Task: estimate the rVV10 result for tetragonal ordered Mg₀.₅Cd₀.₅O (P4/mmm, #123).
Answer: mean atomic volume 12 Å³/atom

Q: What does Stillinger-Weber (force field) give for trigonal Hg₃S₂Se₃TeZn₃ (P31m, #157)?
A: The mean atomic volume is 25 Å³/atom.

Q: What does SevenNet-l3i5 (machine-learned potential) give for M'-yttrium tantalate (P2/c, #13)?
A: The mean atomic volume is 13 Å³/atom.
Experiment gives it a volume of 12.25 Å³/atom (diffraction).

Q: What does PET-MAD-S 1.6+D3(BJ) (machine-learned potential) give for trigonal AlGa₂P₂Sb (P3m1, #156)?
A: The mean atomic volume is 23 Å³/atom.

Q: What does PBE give for Pd8SnPb3Ge4 (Cm)?
A: The mean atomic volume is 19 Å³/atom.

Task: estimate the PBEsol result for InI (Cmcm).
Answer: mean atomic volume 34 Å³/atom
In the lab, it shows a volume of 37.20 Å³/atom (diffraction).

Task: estimate the PBEsol+D3 result for tetragonal ordered GaSb₀.₅P₀.₅ (P4̄m2, #115).
Answer: mean atomic volume 24 Å³/atom

Task: estimate the PBE result for TaN (P-62m).
Answer: mean atomic volume 12 Å³/atom
As measured, TaN (P-62m) has a volume of 11.34 Å³/atom (diffraction).

Task: estimate the PBEsol result for hexagonal CoGeMn (P6₃/mmc, #194).
Answer: mean atomic volume 12 Å³/atom

Q: What does r²SCAN+SOC give for hexagonal BaNaP (P6̄2m, #189)?
A: The mean atomic volume is 28 Å³/atom.
Experiment gives it a volume of 28.37 Å³/atom (diffraction).

Task: estimate the PET-OMat-S (machine-learned potential) result for orthorhombic Ni₂Pt₄Si₃ (Amm2, #38).
Answer: mean atomic volume 14 Å³/atom

Q: What does PBEsol give for hexagonal Br₃CsV (P6₃/mmc, #194) (remark: not the ground state)?
A: The mean atomic volume is 31 Å³/atom.
In the lab, it shows a volume of 31.36 Å³/atom (diffraction).

Task: estimate the MACE-MPA-0+D3(BJ) (machine-learned potential) result for triclinic InLa₄O₁₂Sc₃ (P1̄, #2).
Answer: mean atomic volume 13 Å³/atom

Q: What does LDA give for cubic molybdenum (Im3̄m, #229)?
A: The mean atomic volume is 15 Å³/atom.
In experiments on it, the volume is 15.58 Å³/atom (diffraction).

Q: What does vdW-DF-C09 give for PbSiSn2 (Cm)?
A: The mean atomic volume is 33 Å³/atom.

Q: What does PBE give for trigonal CrMo₂N₄V (P3̄m1, #164) (remark: doubtful)?
A: The mean atomic volume is 9 Å³/atom.

Task: estimate the PET-OMAD-S (machine-learned potential) result for HgZnTe2 (R3m).
Answer: mean atomic volume 31 Å³/atom

Q: What does r²SCAN+rVV10 give for trigonal S₈SnTi₃ (P3̄m1, #164)?
A: The mean atomic volume is 20 Å³/atom.

Q: What does PBEsol give for cubic ordered Sc₂Mg₀.₅Zn₀.₅O₄ (F4̄3m, #216)?
A: The mean atomic volume is 12 Å³/atom.

Task: estimate the PBE result for V2Te3 (R-3).
Answer: mean atomic volume 25 Å³/atom

Q: What does PET-OMat-S+D3(BJ) (machine-learned potential) give for tetragonal ordered Cd₀.₅Zn₀.₅Se (P4̄m2, #115)?
A: The mean atomic volume is 26 Å³/atom.

Q: What does PET-MAD-S 1.6 (machine-learned potential) give for cubic In₄NP₃ (P4̄3m, #215)?
A: The mean atomic volume is 23 Å³/atom.

Q: What does r2SCAN give for orthorhombic CCsN (Amm2, #38)?
A: The mean atomic volume is 26 Å³/atom.

Task: estimate the SevenNet-l3i5 (machine-learned potential) result for cubic ordered ZnTe₀.₇₅S₀.₂₅ (P4̄3m, #215).
Answer: mean atomic volume 27 Å³/atom

Task: estimate the MACE-MPA-0 (machine-learned potential) result for tetragonal Ge₂Ni₂Y (I4/mmm, #139).
Answer: mean atomic volume 16 Å³/atom

Q: What does vdW-DF give for orthorhombic Ag₂F₅LiNa₂ (Imm2, #44)?
A: The mean atomic volume is 14 Å³/atom.

Q: What does PBEsol give for YCuAsP (P4/nmm)?
A: The mean atomic volume is 17 Å³/atom.

Task: estimate the PET-OMat-S (machine-learned potential) result for orthorhombic Pb₂Se₂SnTe (Imm2, #44).
Answer: mean atomic volume 31 Å³/atom

Q: What does r2SCAN give for YPtBi (F-43m)?
A: The mean atomic volume is 25 Å³/atom.

Task: estimate the PET-OMAD-S (machine-learned potential) result for tetragonal Ga₂Ta₃ (P4/mbm, #127).
Answer: mean atomic volume 16 Å³/atom

Task: estimate the PBE result for monoclinic lanthanum tantalate (P2/c, #13).
Answer: mean atomic volume 14 Å³/atom
When LaTaO4 (Cmc21) is measured, the volume is 13.63 Å³/atom (diffraction).

Q: What does PBEsol give for cubic MnZn (Pm3̄m, #221)?
A: The mean atomic volume is 13 Å³/atom.
In the lab, it shows a volume of 14.47 Å³/atom (diffraction).